| Crystal | Space group | experiment | Theory | Average volume per atom [Å^3/atom] |
|---|---|---|---|---|
| tetragonal LaPd₄AuSi | No. 123 | - | r²SCAN | 17.8 |
| tetragonal ScPt₆Zn | No. 123 | - | r²SCAN | 15.2 |
| rhombohedral ordered Sc₀.₈In₀.₂N | No. 166 | - | r²SCAN | 11.6 |
| monoclinic BiCuF₈ | No. 14 | - | HSE06+D3 | 13.8 |
| monoclinic GdCu₈Cd₃AlSn₃Se₄S₁₂ | No. 6 | - | r²SCAN | 21.6 |
| monoclinic CdSnBr₄ | No. 12 | - | r2SCAN+rVV10 | 31.4 |
| Sn2TeI2 | R-3m | - | HSE06+D3 | 35.5 |
| CaAl2Si2-type BaMg₂As₂ | - | - | r²SCAN | 27.0 |
| SnGeO2F4 | P-1 | - | r2SCAN+rVV10 | 11.8 |
| tetragonal Li₆WN₄ | No. 137 | - | r²SCAN | 9.9 |
| triclinic LiBa₆CaLa₆NiW₆O₃₆ | No. 1 | - | r2SCAN+U+rVV10 | 13.5 |
| V8O6(OH)10S | P-1 | - | r²SCAN | 9.4 |
| orthorhombic RuIrSn₈ | No. 21 | - | r²SCAN | 23.3 |
| monoclinic Al₆C₅ | No. 12 | - | r²SCAN | 11.1 |
| Ba3Sn2Te6 | R-3c | - | HSE06 | 40.7 |
| tetragonal Ca₁₅Eu(O₂)₁₆ | No. 139 | - | PBE0 | 12.3 |
| BiGeSe2I | R3m | - | r2SCAN+D4 | 29.8 |
| Ga2GeTe2 | P3m1 | - | r2SCAN+rVV10 | 28.8 |
| V4Si4As3Te | P4mm | - | r²SCAN | 14.9 |
| orthorhombic Tl₂WO₆ | No. 60 | - | HSE06 | 13.0 |
| Li4Co5Ge3O16 | P2 | - | r2SCAN+U | 9.2 |
| orthorhombic SmRuGe | No. 62 | volume 19.11 Å³/atom (diffraction) | r²SCAN | 19.3 |
| trigonal NiGa₂Se₄ | No. 164 | - | r²SCAN | 23.3 |
| rhombohedral NaTi₂TaN₄ | No. 160 | - | r²SCAN | 10.6 |